{"compound": "GdCeSb2", "space_group": "R-3m", "method": "DFT (r2SCAN)", "remark": "the magnetic order is undecided", "largest atomic moment [μB]": 7.08, "magnetisation [T]": 0.00, "size of the spin polarisation at Fermi level [%]": 0.00, "lead of parallel spins over the best other order [meV per magnetic atom]": -5}
{"compound": "Cu3TaPo3Se", "space_group": "Cm", "method": "DFT (r2SCAN)", "shear modulus [GPa]": 16, "Young's modulus [GPa]": 43}
{"compound": "Mo2Si", "space_group": "P4/nmm", "method": "DFT (PBEsol)", "theoretical band gap [eV]": 0.00}
{"compound": "Tc2Mo2O13", "space_group": "Cmc21", "method": "r²SCAN+U+rVV10", "magnetic moment [μB per atom]": 0.00}
{"compound": "Fe10Al", "space_group": "I4/mmm", "method": "DFT (r2SCAN)", "largest atomic moment [μB]": 2.83, "magnetisation [T]": 2.29, "size of the spin polarisation at Fermi level [%]": 50, "lead of parallel spins over the best other order [meV per magnetic atom]": 8}
{"compound": "Pd2IrSb3(011) surface", "space_group": "Pnma", "method": "DFT (r2SCAN)", "surface energy [J/m²]": 0.92}
{"compound": "BaCu2O4", "space_group": "Imma", "method": "r²SCAN+U", "density [g/cm³]": 4.97, "energy above competing phases [meV/atom]": 44}
{"compound": "Ga3Ni(11-20) surface", "space_group": "P-3m1", "system": "spin-paired calculation", "method": "DFT (r2SCAN)", "work function [eV]": 4.62}
{"compound": "PtCeBa2O6", "space_group": "Fm-3m", "method": "r²SCAN+U", "theoretical band gap [eV]": 1.76}
{"compound": "CrFeMnO4", "space_group": "Imma", "method": "r²SCAN+U", "density [g/cm³]": 4.91, "energy above competing phases [meV/atom]": 2}
{"compound": "Co2ScP2", "space_group": "I4/mmm", "method": "DFT (r2SCAN)", "density [g/cm³]": 5.89, "energy above competing phases [meV/atom]": 9, "cohesive energy [eV/atom]": 5.03, "states at Fermi level [per eV per atom]": 0.33}
{"compound": "Ca2AlSbO6", "space_group": "R-3", "method": "DFT (r2SCAN)", "density [g/cm³]": 4.88, "energy above competing phases [meV/atom]": 13, "cohesive energy [eV/atom]": 5.52}
{"compound": "MnN", "space_group": "I4/mmm", "method": "DFT (r2SCAN)", "formation energy [eV per atom]": -0.49}
{"compound": "zirconium monochloride", "space_group": "R-3m", "method": "r²SCAN+rVV10", "volume [Å³ per atom]": 22.6, "measured": "volume = 22.37 Å³/atom (diffraction)"}
{"compound": "MnZrGe", "space_group": "P-62m", "method": "DFT (r2SCAN)", "mean energy of a set of vacancies [eV]": 2.21}
{"compound": "InSbSe3", "space_group": "P21/m", "method": "r²SCAN+rVV10", "formation energy [eV per atom]": -0.48}
{"compound": "ZnGa7Al7PbAs16", "space_group": "C2", "method": "hybrid DFT (HSE06)", "theoretical band gap [eV]": 1.21}
{"compound": "ErLa3O6", "space_group": "R-3", "method": "r²SCAN (on a learned potential's structures, which DFT didn't relax again where its forces were small, with any size correction from that potential's own relaxations)", "migration barrier for interstitial H along the easiest path [eV]": 0.77}
{"compound": "WV2TiO10", "space_group": "Pc", "method": "DFT (r2SCAN)", "bulk modulus [GPa]": 40}
{"compound": "ScRh2In", "space_group": "Fm-3m", "method": "DFT (r2SCAN)", "formation energy [eV per atom]": -0.93}
{"compound": "Ti10RbO3N8", "space_group": "R-3m", "method": "r²SCAN+rVV10", "formation energy [eV per atom]": -2.18}
{"compound": "TaCu7LaBa16Te7O48", "space_group": "P2/m", "method": "r²SCAN+U", "density [g/cm³]": 6.86, "energy above competing phases [meV/atom]": 17}
{"compound": "Ti3Ge", "space_group": "Cmcm", "method": "DFT (r2SCAN)", "volume [Å³ per atom]": 16.7}
{"compound": "Sn2Cd13Li2Te16", "space_group": "P-42m", "method": "r²SCAN+rVV10", "density [g/cm³]": 5.44, "energy above competing phases [meV/atom]": 77, "cohesive energy [eV/atom]": 2.52}
{"compound": "MgCaS2", "space_group": "R-3m", "method": "DFT (r2SCAN)", "density [g/cm³]": 2.64, "energy above competing phases [meV/atom]": 29, "cohesive energy [eV/atom]": 4.46}
{"compound": "magnesium tantalate", "space_group": "Pbcn", "method": "NEVPT2", "energy of Ni²⁺'s ³T2 band [eV]": 0.76, "energy of Ni²⁺'s ³T1(F) band [eV]": 1.31, "energy of Ni²⁺'s ³T1(P) band [eV]": 3.01}
{"compound": "GaCoPt2(110) surface", "space_group": "I4/mmm", "method": "DFT (r2SCAN)", "work function [eV]": 4.58}
{"compound": "Cu3NiW2Ti3", "space_group": "I4mm", "method": "DFT (r2SCAN)", "formation energy [eV per atom]": -0.17}
{"compound": "Al3Co4Ge", "space_group": "Im-3m", "method": "DFT (r2SCAN)", "volume [Å³ per atom]": 11.4}
{"compound": "CaIrO3", "space_group": "P21/c", "method": "DFT (r2SCAN)", "mean surface energy of the equilibrium shape [J/m²]": 1.14, "share of the equilibrium shape on its main form of face [%]": 39, "flatness of the equilibrium shape": 1.37, "elongation of the equilibrium shape": 1.01, "formation energy of a 5 nm particle [eV per atom]": -1.661}
{"compound": "Al3Ir4KAs(001) surface", "space_group": "P4/nmm", "method": "r²SCAN+rVV10", "surface energy [J/m²]": 0.19}
{"compound": "Rh4GaGeAs2", "space_group": "Pm", "system": "(011) surface", "method": "r²SCAN+rVV10", "surface energy [J/m²]": 1.58}